Computed values

formula, space group, system, functional, remark, result, measured
Ru3Rh, R-3m, -, DFT (PBEsol), -, "electronic density of states near the Fermi level (within about 0.2 eV) 1.038 states/eV per atom; mean magnitude of the group velocity on the Fermi surface 5.719 10⁵ m/s; direction-averaged Drude plasma frequency 9.153 eV; free-carrier plasma energy in the ab plane 9.672 eV; ħω_p,c 8.015 eV; directionally averaged resistivity–mean free path product 4.089 10⁻¹⁶ Ω m²", -
ordered Si0.5Ge0.5, P3m1, -, revTPSS, -, computed Eg 0.3 eV, "Si0.5Ge0.5 (alloy, amorphous): optical gap = 1.43 eV (film, hydrogenated a-Si,Ge:H, about 50 at.% Ge, magnetron sputtered, Tauc plot)"
LiAgO, I4/mmm, started as I4/mmm, SevenNet-0 (machine-learned potential), -, E_form -1.0 eV/atom, -
AsGa3N4, P3m1, -, PET-OMat-S+D3(BJ) (machine-learned potential), -, lowest optical phonon frequency at Γ (imaginary shown as negative) 35.50 1/cm, -
wurtzite cadmium telluride, P63mc, relaxed from Cmc2_1, r2SCAN meta-GGA, -, θD^el 158.6 K, "CdTe (F-43m): Debye temperature = 160.8 K (from elastic constants, limit T to 0 K)"
W3TaS6Te2, P-6m2, +1.5% biaxial strain parallel to (0001), PBE+D3(BJ), doubtful, electronic density of states near the Fermi level (within about 0.4 eV) 0.230 states/eV per atom, -
NaBr2Cl, P4/mmm, -, HSE06@PBE, -, computed Eg 2.3 eV, -
NiAs-type molybdenum mononitride, -, +0.8% biaxial strain parallel to (11-20), SevenNet-l3i5 (machine-learned potential), -, average volume per atom 10 A^3/atom, unstrained MoN (P63mc): volume = 10.01 Å³/atom (diffraction)
Zr2AlC MAX phase, P63/mmc, -1% uniaxial strain along [0001], r2SCAN meta-GGA, -, a-axis length 3.326 Å; unit-cell edge length c 14.43 Å; mass per unit volume 5.319 g/cm3; mean nearest-neighbour distance 2.481 Å; d_min(Zr–first shell) 2.297 Å; d_max from Zr to its first coordination shell 2.297 Å, "unstrained Zr2AlC (P63/mmc): a = 3.32, c = 14.56 Å, density = 5.3 g/cm³ (theoretical density from lattice parameters)"
ordered CaZr0.5Ti0.5O2S, I4mm, -, DFT (PBE), -, computed Eg 2.4 eV, -
cubic indium arsenide, F-43m, -0.8% biaxial strain parallel to (001), PET-OMAD-S+D3(BJ) (machine-learned potential), -, average volume per atom 27 A^3/atom, unstrained InAs (F-43m): volume = 27.79 Å³/atom (diffraction)
Al4NiRu, R-3m, +3% biaxial strain parallel to (10-10), DFT (PBEsol), -, computed Eg 0.0 eV, -
titanium dioxide-II, Pbcn, -, r2SCAN meta-GGA, -, a-axis length 4.546 Å; lattice parameter b 5.513 Å; unit-cell edge length c 4.894 Å; mass per unit volume 4.325 g/cm3; mean nearest-neighbour distance 1.869 Å, "a = 4.531, b = 5.501, c = 4.906 Å (powder, on the paper's own axes), density = 4.33 g/cm³ (columbite TiO2-II)"
Cu2Ni, C2/m, -, MACE-MPA-0 (machine-learned potential), -, E_form 0.0 eV/atom, -
ordered Ba0.5Sr0.5RuO3, Imm2, -, AM05, -, total magnetic moment per atom 0.3 Bohr magnetons per atom, -
Ni2Co2RuSi10, I4mm, "(001) plane strained biaxially by -2.25%, remaining dimensions unchanged", SevenNet-0 (machine-learned potential), -, strain energy per atom 13.61 meV per atom; mean biaxial stress (tension positive) -7.582 GPa, -